{"compound": "ZrNbC2", "space_group": "No. 166", "method": "DFT-PBE", "density of states N(E) averaged over approximately EF ± 0.2 eV [states/eV per atom]": 0.321, "mean Fermi velocity ⟨vF⟩ [10⁵ m/s]": 6.247}
{"compound": "TiN", "system": "V(N)^× center, titanium-rich, 32 atoms/cell", "method": "DFT-PBEsol", "E_f [eV]": -0.97}
{"compound": "Al3GaO6", "space_group": "No. 8", "system": "V(O)^× center (site 2 of 6), 30-atom simulation cell", "experiment": "Al3GaO6 (alloy, R-3c): band gap = 7.88 eV (film, XPS energy-loss onset)", "method": "HSEsol", "calculated width of the largest electronic gap close to EF [eV]": 4.193, "calculated HOMO-LUMO gap [eV]": 4.193}
{"compound": "Cu2O", "space_group": "No. 224", "system": "Mn(Cu) center, site fraction 1/32", "experiment": "undoped Cu2O (cuprite, Pn-3m): band gap = 2.0 eV", "method": "DFT-HSE06", "calculated width of the largest electronic gap close to EF [eV]": 1.264, "calculated HOMO-LUMO gap [eV]": 0.682, "net spin magnetic moment per cell [μB]": 4, "largest on-site spin moment [μB]": 4.210}
{"compound": "Ta2NbGe6", "space_group": "No. 21", "system": "(001) slab, d_slab = 20.4 Å", "method": "DFT-PBE", "density of states N(E) averaged over approximately EF ± 0.2 eV [states/eV per atom]": 0.565}
{"compound": "HfTaSe4", "space_group": "No. 10", "system": "freestanding sheet, 1 monolayer", "method": "PBE+D3(BJ)", "cleavage energy Ecl [J/m²]": 0.53}
{"compound": "SrHBr", "space_group": "No. 129", "system": "(100) slab, d_slab = 10.5 Å", "method": "DFT-PBEsol", "EA [eV]": 1.53}
{"compound": "InGaTe2", "space_group": "No. 23", "method": "DFT-PBEsol", "cell volume per atom [A^3/atom]": 28.5}
{"compound": "In3AlO6", "space_group": "R3", "method": "DFT-PBEsol", "conduction-band effective mass [m_e]": 0.20}
{"compound": "Ti3NbC2", "space_group": "No. 44", "method": "DFT-PBEsol", "density of states N(E) averaged over approximately EF ± 0.4 eV [states/eV per atom]": 0.605}
{"compound": "W2MoS4Se2", "space_group": "P3m1", "system": "neutral Mo-on-W antisite (site 1 of 2), 36-atom cell, from the pure elements", "method": "r2SCAN+rVV10", "remark": "doubtful: it includes the strain energy of another functional's geometry", "E_f [eV]": -0.37}
{"compound": "TiTaSi4", "space_group": "Amm2", "system": "neutral Ti vacancy, 30-atom cell", "method": "DFT-PBEsol", "average outward displacement of the defect's nearest neighbors [Å]": -0.107, "greatest distance moved by any host atom [Å]": 0.182}
{"compound": "CdI2-type MgI2", "system": "freestanding sheet, 1 monolayer", "method": "DFT (LDA)", "valence band maximum below the vacuum level [eV]": 6.61}
{"compound": "hcp Zn", "space_group": "No. 194", "system": "(0001) slab, d_slab = 4.9 Å", "experiment": "work function = 4.4 eV (single crystal, (0001) face, photoemission)", "method": "DFT-PBE", "workfunction [eV]": 4.34}
{"compound": "InN", "space_group": "No. 216", "system": "(110) slab, d_slab = 5.3 Å", "experiment": "InN (P63mc): electron affinity = 5.8 eV (approximate)", "method": "DFT-PBEsol", "EA [eV]": 4.61}
{"compound": "Li2CS3", "space_group": "C2/c", "method": "MACE-MPA-0 (machine-learned potential)", "remark": "doubtful: it relaxed to a cell whose proportions differ from the given one's by over 8%", "largest normal-mode wavenumber at the simulation cell's Brillouin-zone center [cm-1]": 904.5}
{"compound": "Te4Se5", "space_group": "No. 1", "method": "HSE06@PBE", "calculated bandgap energy [eV]": 1.12}
{"compound": "karrooite (MgTi2O5)", "space_group": "No. 63", "system": "(001) slab, d_slab = 15.2 Å", "method": "DFT (LDA)", "valence band maximum below the vacuum level [eV]": 6.48}
{"compound": "BiInSe3", "space_group": "No. 12", "method": "r2SCAN+D3(BJ)", "remark": "doubtful", "direction-averaged hole mass mh (harmonic mean) [m_e]": 0.774}
{"compound": "WCr2P3", "space_group": "P-6m2", "method": "DFT-r2SCAN", "density of states N(E) averaged over approximately EF ± 0.2 eV [states/eV per atom]": 0.519}
{"compound": "NaLiTaNbO6", "space_group": "No. 146", "method": "SevenNet-0 (machine-learned potential)", "formation energy from the elements [eV atom⁻¹]": -2.58}
{"compound": "TaSSe", "space_group": "No. 186", "method": "SCAN", "density of states N(E) averaged over approximately EF ± 0.2 eV [states/eV per atom]": 0.731}
{"compound": "NbSeTe", "space_group": "No. 164", "system": "freestanding sheet, 3L", "method": "PBE+D3(BJ)", "density of states N(E) averaged over approximately EF ± 0.2 eV [states/eV per atom]": 1.002}
{"compound": "NaCaLaI6", "space_group": "P312", "system": "(11-20) surface, 4.0 Å film", "method": "DFT-PBE", "valence band maximum below the vacuum level [eV]": 6.04}